At the hybrid DFT (HSE06) level, wurtzite gallium antimonide shows a computed energy gap of 0.72 eV. In the lab, GaSb (P63mc) shows a band gap of 0.84 eV (nanostructure, monochromated valence EELS onset). At the DFT (PBEsol) level, FePd2Cu in P4/mmm, #123 shows an a of 2.720 Å, a c-axis lattice parameter of 7.092 Å, a density ρ of 10.52 g cm⁻³, a nearest-neighbor distance averaged over all atoms of 2.613 Å and an average nearest-neighbor distance around Cu (CN = 12) of 2.655 Å. At the DFT (PBEsol) level, ordered LaCN2Br0.5Cl0.5 in Pm, #6 (1 + 1 superlattice) shows a reciprocal of the direction-averaged inverse hole effective mass of 5.034 m0. At the MS2 level, Ir2SnGe in Pmma (1 + 1 superlattice) (remark: doubtful: it includes the strain energy of another functional's geometry) shows an enthalpy of formation of -0.18 eV/atom. According to WC, FePtAuCu in I-4m2, #119 (remark: doubtful: it includes the strain energy of another functional's geometry) has an enthalpy of formation of -0.05 eV/atom. According to r2SCAN+D3(BJ), Bi2Se2ICl in P3m1 (2 + 2 superlattice) has a computed energy gap of 1.07 eV. According to DFT (PBEsol), Ti10VCr in P-62m (2 + 2 superlattice) has an enthalpy of formation of 0.11 eV/atom. At the MACE-MPA-0 (machine-learned potential) level, ordered Sr0.5Ca0.5Co2Ga2 in F222, #22 (1 + 1 superlattice) shows a highest zone-center phonon frequency of the computed cell of 261.9 1/cm.